Computed values

Crystal  Space group  System  Theory  Result  expt.
tetragonal CuZr2  -  -  LDA  volume 18.1 Å³/atom  volume 19.33 Å³/atom (diffraction)
Sc2SeTe2  -  free-standing 2D crystal  SCAN  electron affinity 4.60 eV  -
InGaSe2  R3m, rhombohedral  -  SevenNet-0+D3(BJ) (machine-learned potential)  lowest optical phonon at the zone centre (negative if imaginary) 35.06 cm⁻¹  -
zinc blende SiGe  -  P = 2 GPa  PET-OMat-S (machine-learned potential)  volume 21.4 Å³/atom  -